First-principles data

HSE06+D3 gives BiVO2(SeO3)2 [P21/c] a calculated band gap of 3.61 eV.
r²SCAN0 predicts that double perovskite AgTlCs2Br6 has a calculated band gap of 1.03 eV. Experimentally, AgTlCs2Br6 (Fm-3m) has a band gap of 0.95 eV.
HISS predicts that AgTlSe2 [P-31m, No. 162] (r2SCAN+rVV10 optimized structure) has a calculated band gap of 0.00 eV. In experiments on AgTlSe2 (phase not stated), the band gap is 0.7 eV.
AM05 predicts that TaCl4 [C2/m, No. 12] (remark: it relaxed far from the starting structure) has a calculated band gap of 1.31 eV.
DFT-PBEsol gives orthorhombic perovskite PbSrO3 a calculated band gap of 0.89 eV. Experiment gives PbSrO3 (Pnma) a band gap of 1.76 eV (optical).
HSE06+D3 gives SrGeO3 [Pm-3m] a calculated band gap of 2.44 eV. Experiment gives it a band gap of 2.8 eV (cubic perovskite).
r²SCAN-L predicts that Tl6SI4 [P4/mnc, No. 128] has a calculated band gap of 1.98 eV. Measurements on it find a band gap of 2.04 eV.
SCAN gives α-Sb2Te3 a calculated band gap of 0.30 eV. As measured, it has a band gap of 0.3 eV (300 K).
DD-r²SCANH with spin-orbit coupling gives Cu3SbSe3 [Pnma] (on the r2SCAN structure) a calculated band gap of 1.13 eV. Experiment gives Cu3SbSe3 (Pnma) a band gap of 0.95 eV (powder, 295 K, optical absorption edge).
G₀W₀@r²SCAN+U gives ilmenite NiTiO3 [R-3] (on the r2SCAN+U structure) a calculated band gap of 4.31 eV.
LC-ωPBE predicts that Bi12SiO20 [I23] (on the r2SCAN structure) has a calculated band gap of 8.40 eV. Measurements on it find a band gap of 3.4 eV (80 K, photocurrent excitation).
MS2 gives γ-WBi2O6 a calculated band gap of 2.26 eV.
an optimally tuned hybrid with spin-orbit coupling gives spinel In2CdO4 [Fd-3m, No. 227] (using the r²SCAN-relaxed structure) a calculated band gap of 2.98 eV.
DFT-HSE06 gives HgBa2S5 [Pnma, No. 62] (r2SCAN+rVV10 optimized structure) a calculated band gap of 2.69 eV.
G₀W₀@r²SCAN gives hexagonal Pr2O3 (using the r²SCAN-relaxed structure) (remark: 4f levels left out) a calculated band gap of 5.69 eV. Measurements on Pr2O3 (P-3m1) find an optical gap of 3.9 eV (at an unstated temperature, on a single crystal).
B3LYP gives CsIO3 [R3m, No. 160] (using the r²SCAN-relaxed structure) a calculated band gap of 4.69 eV. In experiments on it, the band gap is 4.2 eV (powder).